Computed values

Formula & Symmetry & Case & Method & Remark & Result & expt. \\
\hline
wolframite-type iron orthoniobate & - & - & HSE & not the ground state & largest spin moment on one atom 4.023 μB & - \\
Mo$_4$GaSe$_4$S$_4$ & Cm & -2.25% uniaxial strain along [001] & HSE & - & largest spin moment on one atom 0.194 μB & - \\
B2 PdMn & Pm-3m & - & RPBE & - & largest spin moment on one atom 3.996 μB & PdMn (CuAuI type, P4/mmm): ordered moment = 4.4 μB (for Mn, 298 K, neutron diffraction) \\
NaGdO$_2$ & I4$_1$/amd & +3% biaxial strain in the (001) plane, other dimensions held & r2SCAN0 & - & largest spin moment on one atom 6.914 μB & - \\
Tl2In2Cr2O7 & P-3m1 & - & r²SCAN & - & largest spin moment on one atom 1.470 μB & - \\
BaMnO$_3$ (barium manganese trioxide) & R3m & +1.5% biaxial strain in the (0001) plane & GGA-PBEsol & - & largest spin moment on one atom 2.532 μB; energy relative to the unstrained cell 4.230 meV/atom; mean in-plane stress, positive in tension 3.868 GPa & unstrained BaMnO3 (hexagonal, P63/mmc): ordered moment = 3 μB (for Mn, 1.8 K) \\
Ca2Ni7P4 & Pmn21 & - & GGA-PBE & - & largest spin moment on one atom 0.000 μB & - \\
AgNiSi$_2$O$_6$ & C2/c & - & r²SCAN & - & largest spin moment on one atom 1.740 μB & - \\
Mn$_2$ZnTe$_3$ & P-3m1 & -1.5% uniaxial strain along [0001] & HSEsol & - & largest spin moment on one atom 4.375 μB & - \\
Sr2Eu2Pd7Sn9 & P-4m2 & - & PBE+U & - & largest spin moment on one atom 6.730 μB & - \\
Gd$_3$Ru$_6$B$_2$Sn$_2$ & P-62m & - & PBE+U & - & largest spin moment on one atom 6.920 μB & - \\
Ti$_2$NbVO$_8$ & Cmm2 & +3.6% uniaxial strain along [010] & GGA-PBE & - & largest spin moment on one atom 1.274 μB; energy relative to the unstrained cell 11.34 meV/atom; uniaxial stress, positive in tension 9.024 GPa & - \\
Ag$_4$NiO$_3$ & C2/c & - & PBE+U & - & largest spin moment on one atom 1.750 μB & - \\
MnTe (manganese(II) telluride) & Cmc2$_1$ & - & HSE & - & largest spin moment on one atom 4.386 μB & MnTe (NiAs type, P63/mmc): ordered moment = 5 μB (for Mn) \\
cubic Mo$_4$GaSe$_8$ & - & - & GGA-PBEsol & - & largest spin moment on one atom 0.172 μB & - \\
Mg$_4$VN$_4$ & P-43m & +2.4% biaxial strain in the (110) plane, other dimensions held & HSE & - & largest spin moment on one atom 1.053 μB & - \\
ordered CrSe$_{0.5}$Te$_{0.5}$ & P-3m1 & - & HSE & - & largest spin moment on one atom 3.999 μB & - \\
SrNi$_2$O$_3$ & Pmmn & - & PBE+U & - & largest spin moment on one atom 1.770 μB & - \\
BaMnSb$_2$ & I4/mmm & - & GGA-PBEsol & - & largest spin moment on one atom 3.648 μB & ordered moment = 3.95 μB (for Mn, at 4 K, by neutron diffraction, on a single crystal) \\
NaFeO$_2$ (sodium ferrite) & C2/m & - & r²SCAN & doubtful & largest spin moment on one atom 4.070 μB & NaFeO2 (β, Pna21): ordered moment = 4.2 μB (for Fe, 290 K) \\
Fe$_2$Se$_3$O$_9$ & P6$_3$/m & -1.5% uniaxial strain along [0001] & r²SCAN & not the ground state & largest spin moment on one atom 4.115 μB; energy relative to the unstrained cell 1.257 meV/atom; uniaxial stress, positive in tension -1.646 GPa & - \\
Pb2TiTaO6 & P4/mmm & +1% uniaxial strain along [100] & GGA-PBE & doubtful & largest spin moment on one atom 0.145 μB & - \\
Mn$_6$SbFeO$_{12}$ & Cm & - & r²SCAN & - & largest spin moment on one atom 4.110 μB & - \\
RuIrNi & P3m1 & - & r²SCAN & doubtful & largest spin moment on one atom 0.602 μB & - \\
Fe$_6$HgSi$_4$ & R-3m & - & GGA-PBE & - & largest spin moment on one atom 1.790 μB & - \\
NaHg$_2$NiF$_7$ & Imma & - & r²SCAN & - & largest spin moment on one atom 1.770 μB & - \\
Be$_2$CrO$_4$ & Pbam & - & r²SCAN & - & largest spin moment on one atom 2.020 μB & - \\
Rb$_2$CrMnF$_{10}$ & Pmc2$_1$ & - & PBE+U & - & largest spin moment on one atom 2.950 μB & - \\
BiMn6CoO12 & P1 & - & PBE+U & - & largest spin moment on one atom 4.020 μB & - \\
Cs2MnS2 & Ibam & - & GGA-PBE & - & largest spin moment on one atom 4.084 μB & - \\
Ta5Fe4Si4 & I4/m & - & GGA-PBE & - & largest spin moment on one atom 0.000 μB & - \\
SbVS$_4$ & P-6m2 & - & HSE & - & largest spin moment on one atom 1.246 μB & - \\